Simulation summary

orthorhombic cesium peroxide (CsO) in Immm, No. 71, under 4 GPa pressure by DFT-PBE → cell parameter a 4.155 angstrom, b 6.274 angstrom, unit-cell parameter c 7.389 angstrom, D_calc 5.135 g/cm^3, average nearest-neighbor distance 2.200 angstrom, shortest Cs–neighbor distance in the first coordination shell 2.892 angstrom [lab value: CsO (Immm): a = 4.322 Å (experimental cell quoted beside DFT, on the paper's own axes); CsO (Immm) at ambient pressure: density = 4.74 g/cm³ (powder, X-ray density)]
monoclinic CaBiO3 in P21/c, No. 14 by DFT-r2SCAN → D_calc 6.826 g/cm^3, average nearest-neighbor distance 2.185 angstrom, cell parameter a 5.757 angstrom, b 6.028 angstrom, unit-cell parameter c 10.10 angstrom, cell angle beta (conventional cell) 124.4 °
WMoS4 in R3m, +3% uniaxial strain along [11-20], other dimensions held by GFN1-xTB (tight binding) (remark: doubtful: it relaxed to a cell whose proportions differ from the given one's by over 8%) → hole conductivity effective mass (directional harmonic mean) 0.641 m₀, strain energy 7.924 meV atom⁻¹, uniaxial tensile stress (negative in compression) 4.782 GPa
hexagonal Mo3InS3 in P63/m, No. 176 by DFT-r2SCAN → softest optical mode frequency at q = 0 (negative if unstable) -101.8 cm⁻¹
tetragonal V3Re in P4/mmm, No. 123, at the lattice parameters of Mo3Re by DFT-PBEsol → N(E) within ~0.2 eV of EF 1.293 states/eV per atom, average band velocity magnitude at EF 3.318 10⁵ m/s
tetragonal Hf2ZrSiO8 in I-4m2, No. 119, biaxially strained by +1.5% in the (001) plane by DFT-r2SCAN → theoretical smallest valence-to-conduction band gap at the same k-point 4.809 eV
orthorhombic ordered Ta0.75Nb0.25C in Cmmm, No. 65, -2% [010] uniaxial strain by rev-vdW-DF2 → N(E) within ~0.2 eV of EF 0.320 states/eV per atom, strain energy 10.74 meV atom⁻¹, uniaxial tensile stress (negative in compression) -16.38 GPa
monoclinic Mn3PdCu2Al6 in P2/m, No. 10, under 4.5 GPa pressure by DFT-PBE → cell parameter a 7.273 angstrom, b 2.789 angstrom, unit-cell parameter c 8.328 angstrom, D_calc 5.959 g/cm^3, average nearest-neighbor distance 2.562 angstrom, mean Pd-site bond distance (CN = 12) 2.684 angstrom
monoclinic Fe7Co in P2/m, No. 10, -1% [010] uniaxial strain by DFT-PBEsol → N(E) within ~0.2 eV of EF 0.901 states/eV per atom, spin polarization ratio near the Fermi energy 25.75 %, maximum local spin moment 2.356 Bohr magnetons, strain energy 0.896 meV atom⁻¹, uniaxial tensile stress (negative in compression) -2.473 GPa
hexagonal Ti3C2Si in P63/mmc, No. 194, biaxially strained by +0.8% in the (0001) plane by DFT-PBEsol → N(E) within ~0.4 eV of EF 0.304 states/eV per atom, strain energy 1.867 meV atom⁻¹, mean in-plane stress σ∥ (positive = tensile) 3.249 GPa
cubic PdMn in Pm-3m, No. 221, under 10 GPa pressure by PET-OMat-S (machine-learned potential) → atomic volume 14.3 Å^3/atom [lab value: PdMn (Pm-3m) at ambient pressure: volume = 15.63 Å³/atom (diffraction)]
monoclinic MnGaTe2I in P2/m, No. 10 by mBJ → maximum local spin moment 4.223 Bohr magnetons
half-Heusler HfNiSi by rSCAN → hole conductivity effective mass (directional harmonic mean) 0.625 m₀
hexagonal Sn2SbBr in P-6m2, No. 187 by DFT-PBEsol → formation energy per atom -0.28 eV/atom
monoclinic ordered Mg0.25Cd0.25Zn0.5Se in Pm, No. 6, biaxially strained by +1.6% in the (001) plane by HSE06@PBE → theoretical smallest valence-to-conduction band gap at the same k-point 1.890 eV
orthorhombic MoFe in Cmme, No. 67, +2% [100] uniaxial strain by DFT-PBEsol → longest Mo bond length in the first coordination shell 3.165 angstrom, average Poisson strain -0.744 %
tetragonal ordered AgAl0.5Ga0.5Se2 in I-4, No. 82 by WC → hole conductivity effective mass (directional harmonic mean) 0.237 m₀
tetragonal InPb2NbO6 in P4/mmm, No. 123 by DFT-PBE → me* 0.44 m₀
orthorhombic In7NP3As3 in Imm2, No. 44 by DFT-PBEsol → cell parameter a 4.144 angstrom, b 4.147 angstrom, unit-cell parameter c 40.44 angstrom, D_calc 5.426 g/cm^3, average nearest-neighbor distance 2.505 angstrom, shortest As–neighbor distance in the first coordination shell 2.597 angstrom
orthorhombic ordered Sn0.25Si0.75O2 in Immm, No. 71 by DFT-PBEsol → speed of sound (shear waves, polycrystal) 5.385 km s⁻¹, Debye characteristic temperature from elastic data 858.8 K
trigonal TiSn2S6 in P-3m1, No. 164, biaxially strained by +1.6% in the (0001) plane by PBE+D3(BJ) → hole conductivity effective mass (directional harmonic mean) 0.855 m₀, strain energy 4.915 meV atom⁻¹, mean in-plane stress σ∥ (positive = tensile) 2.359 GPa
orthorhombic ordered Sn0.25Si0.75 in Fmm2, No. 42 by DFT-PBEsol → cell parameter a 4.015 angstrom, b 9.608 angstrom, unit-cell parameter c 10.16 angstrom, D_calc 3.439 g/cm^3, average nearest-neighbor distance 2.413 angstrom
cubic ThCo2 in Fd-3m, No. 227 by DFT-r2SCAN → Hill-averaged Poisson ratio 0.388, polycrystalline longitudinal sound velocity 4.035 km s⁻¹, speed of sound (shear waves, polycrystal) 1.726 km s⁻¹, Debye characteristic temperature from elastic data 233.6 K
hexagonal Ce2Ru3Pt3B4 in P6/mmm, No. 191, -0.75% [0001] uniaxial strain by DFT-PBEsol → atomic volume 13.4 Å^3/atom